Simulation summary

## Mg2Zn4Se5Te [Cm]
r2SCAN results
formation energy: -1.0 eV per atom

## Pt4 Si3 Sr2 [C2, no. 5], neutral antisite Si on the Pt sublattice (3-fold site), periodic cell with 36 atoms
HSE06 results
density of states within about 0.4 eV of the Fermi level: 0.403 states/eV per atom

## C6 Hf2 Nb3 Ti1 [C2/m, no. 12]
HSE06 results
remark: doubtful: it includes the strain energy of another functional's geometry
formation energy: -0.9 eV per atom

## chalcopyrite CuBSe2 [I-42d, no. 122]
PBEsol results
bulk modulus: 101 GPa

## Cd3ZnS3Se [Cm], (010) surface, 8.1 Å film
HISS results
calculated smallest direct gap: 3.295 eV

## Be1 Ge2 Mg1 N4 [Ama2, no. 40]
PBE0 results
calculated band gap: 3.9 eV

## As3 In8 P5 [P3m1, no. 156], Si at the P position (site 5 of 5), 1 in every 15 substituted
BLYP+D3(BJ) results
remark: doubtful: it includes the strain energy of another functional's geometry
substitution energy: 1.6 eV

## Hf1 Si1 W1 [Pnma, no. 62], As at the Si position, 1 in every 8 substituted
SCAN+rVV10 results
density of states within about 0.4 eV of the Fermi level: 0.403 states/eV per atom

## kyanite (Al2SiO5) [P-1, no. 2], Mo at the Si position (site 2 of 2), 1 in every 4 substituted
PBEsol results
net spin moment of the cell: 2 μB
largest spin moment on one atom: 1.048 μB

## Sc5As4Se [I4/m], neutral Sc vacancy (next to 5 As and 1 Se), 30-atom cell, from the pure elements
PET-OMAD-S (machine-learned potential) results
formation energy: 4.1 eV

## As4 Si2 Sn1 [P-42m, no. 111], neutral missing As atom, 28 atoms per supercell, pure elements as reference
r2SCAN results
formation energy: 1.5 eV

## As2 Se3 [C2/m, no. 12], Ta at the As position (6-fold site), 1 in every 12 substituted
r2SCAN+rVV10 results
calculated widest gap near the Fermi level: 0.599 eV
calculated gap between filled and empty levels: 0.000 eV
experiment: undoped As2 Se3 (amorphous): optical gap = 1.8 eV (bulk glass)

## B1 Fe1 [Cmcm, no. 63]
rMS-RPBEl results
density of states within about 0.4 eV of the Fermi level: 0.627 states/eV per atom
spin polarisation near the Fermi level: -41.31 %
largest spin moment on one atom: 1.442 μB
experiment: B1 Fe1 (Pnma): ordered moment = 1.1 μB (for Fe, 4 K, magnetisation)

## MgLi2SiSe3S [Cm]
PBEsol results
mean electronic relative permittivity: 4.920
long-wavelength refractive index (mean over directions): 2.218

## cubic CdO2 [Pa-3], neutral Cd vacancy, 24-atom cell, Cd-rich
r2SCAN results
formation energy: 3.9 eV

## Mg2 Rh1 [P-62m, no. 189], (10-10) slab, thickness t = 6.5 Å
PBEsol results
density of states within about 0.2 eV of the Fermi level: 0.483 states/eV per atom

## marcasite FeS2 [Pnnm]
HSE03 results
calculated band gap: 2.3 eV

## high-pressure clinoenstatite (MgSiO3), C at the Si position, dopant: C, 25%
HSE06 results
lattice constant a: 9.255 Å
lattice constant b: 8.709 Å
lattice constant c: 5.121 Å
mean distance from the doped site to its 4 nearest neighbours: 1.590 Å
change in volume per atom: -1.784 %

## KAuCl2 [C2/m], (100) surface, 12.2 Å film
HISS+SOC results
calculated smallest direct gap: 5.611 eV

## Fe1 Ga4 Sr1 [Pmma, no. 51]
PBEsol+DMFT results
largest lasting moment of a d shell in the paramagnet: 0.768 μB
largest instantaneous moment of a d shell: 1.853 μB

## Nb14 Sb1 Ta1 [P4/mmm, no. 123], neutral missing Nb atom (site 1 of 5), periodic cell with 32 atoms
r2SCAN results
mean outward shift of the defect site's first shell of neighbours: -0.093 Å
largest shift of a host atom: 0.094 Å

## Cd1 Pb5 S6 [P-3m1, no. 164]
HSE06 results
calculated widest gap near the Fermi level: 0.976 eV
calculated gap between filled and empty levels: 0.976 eV

## As3 Mo3 Rb2 [P-6m2, no. 187], neutral missing Rb atom (site 1 of 2), 32 atoms per supercell, pure elements as reference
r2SCAN results
remark: doubtful
formation energy: 1.9 eV

## Ge3 Si3 Sn2 [Amm2, no. 38], As at the Sn position, 1 in every 8 substituted
HSE06 results
remark: doubtful: it includes the strain energy of another functional's geometry
substitution energy: 0.5 eV

## Mg2Sn2GeO8 [C2/m], (100) surface, 15.0 Å film
HSE06 results
ionization energy: 7.3 eV

## Cd1 Hg1 O1 Se1 [Pca2_1, no. 29], (100) slab, thickness t = 6.7 Å
HSE06 results
calculated smallest direct gap: 1.562 eV

## Mo3 Se4 Te4 Ti1 [P3m1, no. 156]
LDA results
calculated gap between filled and empty levels: 0.000 eV

## Nb5 Pt1 Ru6 [C2/m, no. 12], Zr at the Nb position (site 3 of 3), 1 in every 10 substituted
vdW-DF-C09 results
remark: doubtful: it includes the strain energy of another functional's geometry
substitution energy: -0.8 eV

## ScPtAgZn [F-43m], (110) surface, 4.5 Å film
HSE06 results
calculated band gap: 0.0 eV

## Ni5Sn [Cmmm]
MACE-MPA-0 (machine-learned potential) results
remark: without LO-TO splitting
highest zone-center phonon: 245 cm⁻¹

## C15 ZrCr2
r2SCAN results
lattice constant a: 7.092 Å
experiment: a = 7.193 Å (MgCu2 type)

## Ga3Al2N2Sb3 [Cm], (010) surface, 5.7 Å film
HSE06 results
electron affinity: 4.2 eV